Na2Al2Sb3 (P21/c): theory against experiment

Volume. Calculations give 27.77 Å³/atom with r2SCAN+rVV10. In the lab it is 28.07 Å³/atom (293 K, diffraction).